At the r2SCAN+rVV10 level, tetragonal Tl2CdGeS4 (space group I-42m) shows a bulk modulus of 36 GPa. At the r2SCAN+U+rVV10 level, LiCuMnCl4 (space group Imma) shows a bulk modulus of 47 GPa. At the r2SCAN meta-GGA level, tetragonal Ni31Ir (space group I4/mmm) shows a bulk modulus of 223 GPa. According to r2SCAN+rVV10, orthorhombic Rb2Te2 (space group Pbam) has a bulk modulus of 17 GPa. At the r2SCAN meta-GGA level, GdNi4B (space group P6/mmm) shows a bulk modulus of 171 GPa. According to r2SCAN+rVV10, monoclinic Bi7RuSb24S48 (space group Cm) has a bulk modulus of 32 GPa. According to GGA-PBEsol, rhombohedral Sc3SbTe2 (space group R-3m) has a bulk modulus of 71 GPa. At the DFT-LDA level, half-Heusler YAuPb shows a bulk modulus of 90 GPa. According to r2SCAN meta-GGA, C15 ScNi2 has a bulk modulus of 156 GPa. According to r2SCAN meta-GGA, cubic CaMn7O12 has a bulk modulus of 212 GPa. Measurements on CaMn7O12 (rhombohedral quadruple perovskite, R-3) find a bulk modulus of 190 GPa (single crystal, 300 K, high-pressure single-crystal XRD). At the r2SCAN+rVV10 level, tetragonal Cs4ZrTe4 (space group P42/nmc) shows a bulk modulus of 14 GPa. At the r2SCAN+rVV10 level, orthorhombic ThAl4Si2 (space group Cmmm) shows a bulk modulus of 102 GPa. At the r2SCAN+rVV10 level, rhombohedral BiHgO3 (space group R3) shows a bulk modulus of 103 GPa. According to r2SCAN meta-GGA, orthorhombic YAlSi (space group Cmcm) has a bulk modulus of 94 GPa. At the r2SCAN meta-GGA level, rhombohedral ScGa3S6 (space group R3) shows a bulk modulus of 89 GPa. At the r2SCAN meta-GGA level, Sc5HfN5 (space group Cm) shows a bulk modulus of 185 GPa. At the r2SCAN+rVV10 level, monoclinic Hf2CuGa3 (space group Cm) shows a bulk modulus of 139 GPa. At the r2SCAN+U level, orthorhombic Ba2MnTiO5 (space group Ima2) shows a bulk modulus of 87 GPa. According to r2SCAN+rVV10, laurite (ruthenium(IV) sulfide) has a bulk modulus of 189 GPa. At the r2SCAN meta-GGA level, orthorhombic CuAlSeS (space group I212121) shows a bulk modulus of 80 GPa. At the r2SCAN+rVV10 level, rhombohedral PbBi2Se4 (space group R-3m) shows a bulk modulus of 37 GPa. According to r2SCAN meta-GGA, Lu2Hf2O7 (space group C2/m) has a bulk modulus of 119 GPa. According to r2SCAN meta-GGA, orthorhombic Sc3In5 (space group Cmmm) has a bulk modulus of 70 GPa. According to r2SCAN meta-GGA, RhSe2 (space group Pnma) has a bulk modulus of 102 GPa.